Simulation summary

crystal  space group  system  method  remark  result  measured
TaNbO5  #107  -  DFT (PBE)  -  volume per atom 19 A^3/atom  -
VNb2N3  Immm  -  DFT (PBE)  -  volume per atom 10 A^3/atom  -
Sn3SSe4Te  #156  -  DFT-LDA  -  electronic DOS in a window of about ±0.2 eV centered on the Fermi energy 0.190 states/eV per atom  -
MgCdSnGeO6  #146  +2% uniaxial deformation along [1-100], cell otherwise fixed  HSE06@PBE  -  calculated VBM–CBM gap 3.0 eV  -
CdSnO2  #74  in the MgSnO2 lattice  PBE+D3(BJ)  doubtful: the gap is so narrow that the bands may be crossed or inverted  calculated minimum vertical band gap 0.743 eV  -
Ga2TeSe  #8  +3% [100]/[010] shear strain  PBE+D3(BJ)  -  average nearest-neighbor distance 2.532 Å; d_min(Te–first shell) 2.671 Å; maximum distance from Te to its first-shell neighbors 2.714 Å  -
Bi3Sb3Se4S2  #156  3 GPa  PBEsol+D3(BJ)  -  electronic DOS in a window of about ±0.4 eV centered on the Fermi energy 0.157 states/eV per atom  -
Cd3HgZn2Te6  Cm  -  DFT (PBE)  -  calculated minimum vertical band gap 0.302 eV  -
Hf3CN2  P21/m  +2% biaxial strain in the (001) plane, other dimensions held  PET-OMAD-S (machine-learned potential)  -  E(ε) − E(0) 16.26 meV per atom; average in-plane normal stress (+ tensile, − compressive) 10.73 GPa  -
SrCaTi2O6  #123  -  DFT (PBE)  -  calculated minimum vertical band gap 2.090 eV  -
Tl3FeF6  #225  -  PBE+U  -  maximum site-projected spin moment 4.400 Bohr magnetons  -
Mg6S4SeTe  P3m1  -  DFT (PBEsol)  -  calculated VBM–CBM gap 1.2 eV  -
ScGaAl2O6  #146  -  DFT (PBEsol)  -  conduction-band effective mass 0.46 mₑ  -
Sc2InN3  #12  biaxial ε_∥ = +1.6%, (001) plane  DFT (PBE)  -  maximum distance from In to its first-shell neighbors 2.375 Å; (001) out-of-plane strain -1.160 %  -
clinopyroxene CaCoSi2O6  -  [010] axis strained uniaxially by +1%  DFT (PBEsol)  -  lattice parameter a 9.836 Å; unit-cell parameter b 8.928 Å; lattice parameter c 5.177 Å; theoretical density 3.806 g/cc; average nearest-neighbor distance 1.736 Å; d_min(Ca–first shell) 2.318 Å  CaCoSi2O6 (C2/c): a = 9.806, b = 8.95, c = 5.243 Å (single crystal, single-crystal X-ray diffraction, on the paper's own axes)
Au5Ag2  #166  -  DFT (PBE)  -  electronic DOS in a window of about ±0.2 eV centered on the Fermi energy 0.286 states/eV per atom  -